Simulation summary

PBE run on IrCoCu2Al4 (space group Cmm2), [010] axis strained uniaxially by +2.25% finished: volume = 13 Å3/atom
r2SCAN run on KYSn2O6 (space group Amm2), starting from the monoclinic Cm structure finished: volume = 13 Å3/atom
SevenNet-0 (machine-learned potential) run on Ti3Co3Ge2Si (space group P-6), under biaxial strain of +2% in the (0001) plane finished: volume = 14 Å3/atom
MACE-MPA-0 (machine-learned potential) run on CoCuAl (space group Imma), at 12 GPa finished: volume = 12 Å3/atom
PBEsol run on rock salt zinc telluride (space group Fm-3m) finished: volume = 23 Å3/atom; vs measured: ZnTe (F-43m): volume 28.22 Å³/atom (diffraction)
SevenNet-l3i5 (machine-learned potential) run on MoCr2Ge6 (space group C222) finished: volume = 15 Å3/atom
PET-OMAD-S (machine-learned potential) run on NbAl (space group Cmmm) finished: volume = 16 Å3/atom
PBE+D3(BJ) run on BiSbS3 (space group Cm) finished: volume = 24 Å3/atom